| Crystal | Symmetry | Functional | Volume [Å³/atom] | experiment |
|---|---|---|---|---|
| TiNbN2 | R-3m | PBEsol | 9.9 | - |
| Cs3HI2 | No. 38 | r²SCAN+rVV10 | 42.6 | - |
| ScInF4 | Cmcm | r2SCAN | 16.5 | - |
| GeB3O6 | No. 14 | r2SCAN | 13.5 | - |
| nickel platinum silicide NiPt2Si3 | No. 62 | r2SCAN | 14.0 | - |
| Ta16SiSe8 | No. 99 | r²SCAN+D4 | 21.4 | - |
| barium tantalum oxide BaTaO3 | No. 201 | r2SCAN | 15.3 | - |
| NaBaZnAlSe4 | P4/nbm | r²SCAN+rVV10 | 24.1 | - |
| copper palladium sulfide CuPd7S8 | No. 10 | r2SCAN | 17.3 | - |
| rubidium telluride Rb2Te3 | No. 36 | r²SCAN+rVV10 | 40.3 | Rb2Te3 (Pnma): volume 40.83 Å³/atom (diffraction) |
| W4(N2H)(N3)23 | No. 1 | HSE06+D3 | 15.2 | - |
| Ti2MoTe2S4 | P21/m | r²SCAN+rVV10 | 21.6 | - |